Simulation summary

According to r2SCAN+rVV10, MgTl₂Se₂ in P4̄m2 has an avg. intralayer hole eff. mass of 0.40 m_0.
According to r2SCAN meta-GGA, V₂PdO₆ in P2/m has a high-frequency dielectric constant of 4.90, a wavenumber of the softest optical phonon of -22 cm⁻¹, a frequency of the highest optical mode at the Γ point (LO–TO splitting included) of 1019 cm⁻¹, a largest principal refractive index of 2.51 and a maximum principal value of the vanadium Born effective charge tensor of 5.94 e.
According to isotropic Eliashberg theory in r2SCAN, TlPtPd₂ in I4/mmm has a r2SCAN superconducting transition temperature from isotropic Eliashberg theory of 0.0 K.
At the r2SCAN+rVV10 level, ScSI in Pmmn shows an electron effective mass of 1.99 m_0.
At the r2SCAN+rVV10 level, Zn₃Au₃Rb₂ in P3m1 shows a current spin polarisation (positive for majority spin) of 0.0 %, a vF (rms) of 9.12 10⁵ m/s, a minimum directional plasma frequency of 1.69 eV, a resistivity × mean free path (ρλ) of 20.9 10⁻¹⁶ Ω m², a resistivity–mean free path product along the most favorable axis of 15.0 10⁻¹⁶ Ω m² and a worst-axis ρλ product of 97.1 10⁻¹⁶ Ω m².
At the r2SCAN meta-GGA level, Bi₂YO₄Cl in P4/mmm shows a mass density of 7.52 g/cm^3, an energy relative to competing phases of -78 meV atom⁻¹ and a cohesive energy Ec of 4.90 eV atom⁻¹.
At the r2SCAN+rVV10 level, NdAuAs2 in Pnma shows an average volume per atom of 22 Å3/atom.
According to r2SCAN+rVV10 fit to orders, alpha-MnS in Fm3̄m (transition: Néel) has a T_N^MF (total-energy mapping) of 320 K, a Weiss temperature θ from a fit to spin-configuration energies of -679 K, a spin-wave bandwidth (total-energy mapping method) of 44 meV and a magnon velocity vm by energy-mapping analysis of 19.2 km s⁻¹. As measured, it has a Curie-Weiss temperature of -465 K.
At the r2SCAN meta-GGA level, MoCaO₃ in Pnma shows a magnetization M of 0.0 μB per atom.
At the r2SCAN meta-GGA level, CoZr₆Sb₂ in P6̄2m shows a mass density of 7.38 g/cm^3, an energy relative to competing phases of -34 meV atom⁻¹, a cohesive energy Ec of 5.49 eV atom⁻¹ and a density of states at the Fermi energy of 0.66 per eV per atom.
According to r2SCAN meta-GGA, LiTi3N4 in R-3m has a magnetization M of 0.0 μB per atom.
At the r2SCAN+D4 level, Ga₂O₂Se in Cmc2₁ shows an average volume per atom of 16 Å3/atom.